LaMn$_2$Ge$_2$ (I4/mmm) by r2SCAN => largest sphere-integrated spin magnetic moment 3.72 Bohr magnetons [measured: ordered moment = 3 μB (for Mn, 2 K, neutron diffraction)]
RbCaBiCl6 (P-31c) by r2SCAN+rVV10 shifted to the HSE06 gap => refractive index for 589 nm light polarised normal to the c axis 1.82, refractive index n in the crystallographic c direction at λ = 589 nm 1.79
UBr2F2 (C2/m) by r2SCAN+rVV10 => average net Bader charge per U atom 2.55 e, average net Bader charge per Br atom -0.55 e, average net Bader charge per F atom -0.73 e
Sr2RhZn3Ge4 (P-4m2) by r2SCAN => occupation n_4d per Rh atom 8.5, band center ε_4d − E$_F$ of occupied Rh states -2.29 eV, occupation n_3d per Zn atom 9.9, band center ε_3d − E$_F$ of occupied Zn states -7.74 eV, occupation n_4s per Ge atom 1.7, band center ε_4s − E$_F$ of occupied Ge states -8.63 eV
Fr$_2$RbCeCl$_6$ (Fm-3m) by r2SCAN+U => magnetization 0.029 T
EuTiSbO6 (P312) by r2SCAN => effective density of states in the valence band at 300 K 2.5e+20 per cm³, energy separation to the next valence band of the same spin 0.01 eV, magnitude of the VBM offset between spin channels 0.30 eV
Na$_2$PtIr$_2$Se$_6$ (C2/m) by r2SCAN => average atomic basin volume of sodium from Bader analysis 10.1 Å³, average atomic basin volume of platinum from Bader analysis 18.1 Å³, average atomic basin volume of iridium from Bader analysis 17.9 Å³, average atomic basin volume of selenium from Bader analysis 28.6 Å³
LaNi3Zn9 (C2/m) by r2SCAN => plasma frequency ω$_p$ 3.86 eV, RMS Fermi velocity 4.24 ×10⁵ m/s, ρ·λ 15.0 ×10⁻¹⁶ Ω m², lowest Drude plasma frequency 3.55 eV, maximum plasma frequency 4.13 eV, ρ$_{0λ}$ along the best axis 13.7 ×10⁻¹⁶ Ω m²
SrIrSb (C2/m), 193Ir Mössbauer spectrum by r2SCAN+rVV10 => isomeric shift of iridium referred to Ir metal -0.20 mm/s
La$_2$AgAl$_7$ (P-4m2) by r2SCAN => bare intraband plasma frequency ħω_p 2.48 eV, lowest of the three principal unscreened plasma energies 2.12 eV, ħω of the lowest plasmon 13.24 eV, −ε′/ε″ (633 nm) 0.17, solar absorptance of an opaque sample 37 %, fraction of daylight transmitted by a 10-nm-thick film 17 %
Hf$_5$MoSi$_4$ (P4/m) by r2SCAN => density of states at the Fermi level with spin-orbit coupling 0.38 per eV per atom
Sn$_3$BiAs$_4$ (Cmmm) by r2SCAN+rVV10 => occupation n_5s per Sn atom 1.6, band center ε_5s − E$_F$ of occupied Sn states -6.86 eV, occupation n_5p per Sn atom 2.1, occupation n_6s per Bi atom 1.9, band center ε_6s − E$_F$ of occupied Bi states -10.86 eV, occupation n_6p per Bi atom 2.6
VSbO$_2$F$_6$ (P-1) by r2SCAN+rVV10 => occupation n_2p per O atom 4.7, VBM-referenced center of mass of the occupied O 2p partial DOS -1.84 eV, occupation n_2p per F atom 5.5, VBM-referenced center of mass of the occupied F 2p partial DOS -2.09 eV
K$_2$AgBr$_4$ (P4/mmm) by r2SCAN+rVV10 => cell volume per atom 32.9 Å^3/atom
KHfCl$_{14}$ (P1) by HSE06 => calculated band-gap energy 1.20 eV
LiAgPd$_2$F$_8$ (Cmmm) by r2SCAN => net magnetic moment μ 0.00 Bohr magnetons per atom
Sr$_2$FePuO$_6$ (P2$_1$/c) by r2SCAN+U => ΔE$_{hull}$ 24 meV atom⁻¹, ρ 6.98 g/cm^3, ΔH$_f$ (incl. SOC) -2.934 eV per atom
LaAg$_4$Au (F-43m) by r2SCAN => real dielectric function ε$_1$(633 nm) -7.2, ε$_2$ at 633 nm 15
Ca$_2$InSn (P4/mmm) by r2SCAN => g(E$_F$) 0.31 per eV per atom
C$_{20}$H$_{16}$N$_6$O$_8$S$_2$ (P-1) by HSE06 => calculated band-gap energy 2.25 eV
molybdenum mononitride (P6$_3$/mmc) by r2SCAN => interband ε$_2$ at 0.5 eV 69, interband ε$_2$ at 0.75 eV 61, interband ε$_2$ at 1 eV 43, interband ε$_2$ at 1.25 eV 29, interband ε$_2$ at 1.5 eV 21, interband ε$_2$ at 2 eV 14
Y$_2$Zr$_2$N$_3$ (C2/m) by r2SCAN => real dielectric function ε$_1$(633 nm) 0.56, ε$_2$ at 633 nm 9.7
BaRh2B2N (I4/mmm) by r2SCAN => interband ε$_2$ at 3 eV 15, interband ε$_2$ at 5 eV 5.6
WNi$_4$Pd$_3$ (I4/mmm) by r2SCAN => density of states at the Fermi level with spin-orbit coupling 0.67 per eV per atom
Sr$_2$Pd$_6$GaAs (R-3m) by r2SCAN => closest Pd–As contact distance 2.41 Å, closest Pd–Ga contact distance 2.47 Å, closest Sr–Pd contact distance 3.21 Å
RbNaAgSb (P2$_1$/m) by HSE06 => calculated band-gap energy 1.07 eV
Ba5Ga6O14 (Cmc21) by r2SCAN => E$_{form}$ -2.50 eV per atom
Pa2Br8Cl (C2/m) by r2SCAN+rVV10 => E$_{VBM}$ − E$_{VBM}$(opposite spin) 1.90 eV, spin splitting between the conduction band edges 0.70 eV
K$_2$CdSbH (P2$_1$/m) by r2SCAN+rVV10 => effective hole mass parallel to b 0.16 m_e, hole effective mass m$_h$* at 7° from [100] 29 m_e
PdZn$_5$ (Cmmm) by r2SCAN => g(E$_F$) 0.24 per eV per atom
ScMoN2 (R-3m) by r2SCAN => CIELAB lightness 74, CIE a* 6, CIELAB b* 2, chroma in the CIE L*a*b* colour space 7
Ca3ScAg4 (P4/mmm) by r2SCAN => scandium electric field gradient (V$_{zz}$) 1.39 ×10²¹ V/m², η of the EFG at Sc 0.00, magnitude of the Sc quadrupole coupling constant 7.38 MHz, Sc NQR frequency ν$_{NQR}$ (highest line) 1.58 MHz